First-principles data

r²SCAN run on orthorhombic NpSi (Cmcm, no. 63) finished: volume = 22 Å³ per atom [experiment: volume 21.04 Å³/atom (diffraction)]
r²SCAN run on CaGa2O(BO3)2 (R32) finished: field gradient Vzz (Ca) = -3.69 ×10²¹ V/m², field gradient's asymmetry (Ca) = 0.00, quadrupole coupling size (Ca) = 3.64 MHz, highest NQR line (Ca) = 0.780 MHz, field gradient Vzz (Ga) = -7.95 ×10²¹ V/m², field gradient's asymmetry (Ga) = 0.00
r²SCAN+rVV10 run on tetragonal Cu₂MnGaTe₄ (I-42m, no. 121) finished: mean Bader charge (Cu) = 0.23 e, mean Bader charge (Mn) = 0.92 e, mean Bader charge (Ga) = 0.68 e, mean Bader charge (Te) = -0.51 e
r²SCAN+rVV10 run on triclinic KTlS₄ (P1, no. 1) finished: distance to the next valence band = 1.27 eV
r²SCAN run on cubic CaPtSi (P2₁3, no. 198) finished: field gradient Vzz (Ca) = 0.74 ×10²¹ V/m², field gradient's asymmetry (Ca) = 0.00, quadrupole coupling size (Ca) = 0.734 MHz, highest NQR line (Ca) = 0.157 MHz, field gradient Vzz (Si) = 4.25 ×10²¹ V/m², field gradient's asymmetry (Si) = 0.00
r²SCAN run on orthorhombic Na₂PdPtIn₄ (Amm2, no. 38) finished: field gradient Vzz (Pd) = 4.01 ×10²¹ V/m², field gradient's asymmetry (Pd) = 0.83, quadrupole coupling size (Pd) = 64.0 MHz, highest NQR line (Pd) = 17.4 MHz
r²SCAN+rVV10 run on trigonal InTiS₂ (P3m1, no. 156) finished: reflectance (450 nm) = 43 %, reflectance (550 nm) = 49 %, reflectance (633 nm) = 51 %, reflectance (650 nm) = 51 %
r²SCAN run on orthorhombic GdGa (Cmcm, no. 63) finished: mean Bader charge (Gd) = 1.34 e, mean Bader charge (Ga) = -1.34 e
r²SCAN run on cubic TiNi₁₀B₃ (Fm-3m, no. 225) finished: field gradient Vzz (Ti) = 0.00 ×10²¹ V/m², field gradient Vzz (B) = 0.04 ×10²¹ V/m², field gradient's asymmetry (B) = 0.00, quadrupole coupling size (B) = 0.043 MHz, highest NQR line (B) = 0.022 MHz
r²SCAN run on orthorhombic zinc carbonate (Pnma, no. 62) finished: field gradient Vzz (Zn) = -2.06 ×10²¹ V/m², field gradient's asymmetry (Zn) = 0.46, quadrupole coupling size (Zn) = 6.09 MHz, highest NQR line (Zn) = 1.76 MHz, field gradient Vzz (C) = 3.20 ×10²¹ V/m², field gradient's asymmetry (C) = 0.02
r²SCAN run on SrNiIO6 (C2) finished: bulk over shear modulus = 2.14, longitudinal sound speed = 5.73 km/s, transverse sound speed = 3.08 km/s, mean sound speed = 3.44 km/s, Debye temperature = 431 K, minimum lattice thermal conductivity = 1.2 W/(m K)
r²SCAN run on tetragonal BaMnRhAs₂ (I-4m2, no. 119) finished: volume = 22 Å³ per atom